Calculated properties

[PBE+D3(BJ)] trigonal indium gallium sulfide (InGa3S4) (space group No. 156), +1.5% uniaxial strain along [1-100]: average transverse strain = -0.373 %
[LDA] monoclinic lithium oxide (LiO8) (space group No. 12), +1% biaxial strain in the (001) plane: N(E) within ~0.2 eV of E_F = 0.369 states/eV per atom
[LDA] 4H-ZnS (space group P63mc), started as P63mc (form 2) (remark: doubtful: it includes the strain energy of another functional's geometry): ΔH_f = -0.87 eV atom⁻¹ [observed: ZnS (phase not stated): formation enthalpy = -201.7 kJ/mol, or -1.0451 eV/atom (298 K)]
[PBEsol] fluorite-type CoSi2 (space group No. 225), -1.2% uniaxial strain along [111]: N(E) within ~0.2 eV of E_F = 0.336 states/eV per atom, ⟨v_F⟩ = 7.569 10⁵ m/s, E_strain = 1.524 meV atom⁻¹, uniaxial stress σ (positive in tension) = -3.178 GPa
[PBEsol+U] trigonal europium cadmium antimonide (EuCd2Sb2) (space group No. 164), at 6 GPa: magnetic moment per atom = 1.40 μB per atom [observed: EuCd2Sb2 (trigonal layered, CaAl2Si2 type, P-3m1) at ambient pressure: saturation moment per atom = 1.39 μB (single crystal, 1.8 K, SQUID magnetization)]
[PBEsol] δ-CW, at 12 GPa: cell volume per atom = 10.0 A^3/atom [observed: CW (P-6m2) at ambient pressure: volume = 10.38 Å³/atom (300 K, diffraction)]
[PBEsol] orthorhombic hafnium zirconium titanium oxide (HfZrTi2O8) (space group No. 21), -0.75% biaxial strain in the (001) plane: E_strain = 0.970 meV atom⁻¹, average in-plane stress (tensile positive) = -1.468 GPa
[PET-MAD-S 1.6 (machine-learned potential)] La2O3 (space group P-3m1), +2.4% biaxial strain in the (10-10) plane: E_strain = 5.406 meV atom⁻¹, average in-plane stress (tensile positive) = 2.284 GPa
[HSE06] GeSb2SeTe3, 2D form (remark: doubtful: the k-points may have missed a band edge, or a crossing of bands): calculated energy band gap = 0.47 eV
[r2SCAN] cubic CsSnBr3 (space group Pm-3m): cell volume per atom = 39.4 A^3/atom
[PBE+D3(BJ)] rhombohedral scandium aluminum oxide (ScAlO3) (space group No. 160): static dielectric constant = 26.5
[PBEsol] trigonal Au-Cu-Pd-Sn compound AuCuPdSn (space group No. 156): lattice parameter a = 4.063 Å, unit-cell parameter c = 5.101 Å, crystal density = 11.05 g/cm³, nearest-neighbor distance averaged over all atoms = 2.530 Å